W$_2$AlN$_3$ (Immm); PBEsol; V/N 9.4 Å3/atom
Sr2AlTaO6 (C2/m); PBE; V/N 12.2 Å3/atom
Al$_2$NP (P3m1), (10$\bar{1}$0) biaxial strain, ε = -1.2%; SCAN; V/N 14.6 Å3/atom
BaAu$_2$ (P6/mmm); PBE+D3; V/N 27.7 Å3/atom [observed: volume 27.44 Å³/atom (diffraction)]